Simulation summary

| formula | symmetry | case | method | result | measured |
|---|---|---|---|---|---|
| Be2Cd5O7 | Cc, monoclinic | - | G0W0@r2SCAN (with r2SCAN's spin-orbit coupling added) | smallest direct bandgap in single-shot GW (G₀W₀) with spin–orbit effects 2.33 eV; calculated G0W0+SOC direct–fundamental gap difference 0.00 eV | - |
| MgZnSiO4 | Pnma | - | HSE | total magnetic moment per atom 0.00 μ_B/atom | - |
| ScVOs2 | Fm-3m | - | r²SCAN | calculated Eg 0.00 eV | - |
| CaLu3BiSi3O13 | P-3 | - | r²SCAN | shear modulus 60 GPa; Young's modulus 157 GPa | - |
| K2N3O6Zr6 | P-31m, trigonal | - | r²SCAN | theoretical density 5.22 g cm⁻³; cohesive energy 6.57 eV/atom; density of states at the Fermi level 0.208 per eV per atom | - |
| (001) In2La surface | Imma, orthorhombic | - | r²SCAN | E_vac − EF 2.82 eV | - |
| N7P3Sb2 | P-42_1m, tetragonal | - | r2SCAN+rVV10 | ΔE vs. competing phases 116 meV/atom | - |
| CrTi2O5 | Cmcm | - | r²SCAN | mean atomic volume 11.3 Å³ per atom | CrTi2O5 (C2/c): volume 10.37 Å³/atom (diffraction) |
| (100) rock-salt hafnium nitride surface | - | - | r2SCAN+rVV10 | E_surf 1.98 J/m2 | - |
| NiO7TcV | P-3, trigonal | - | r2SCAN+U+rVV10 | bulk modulus B0 60 GPa | - |
| V2MnSi6 | C222 | (001) surface | r²SCAN | E_surf 1.84 J/m2 | - |
| MnB2 (manganese diboride) | P6/mmm, hexagonal | - | GGA-PBEsol | shear modulus 181 GPa; Young's modulus 441 GPa | - |